How well do first-principles methods describe Hg3HfSe2Cl6 (P21/c)?

Volume. Measurements give 27.10 Å³/atom (diffraction). Calculations give 26.8 Å³/atom with r²SCAN+rVV10.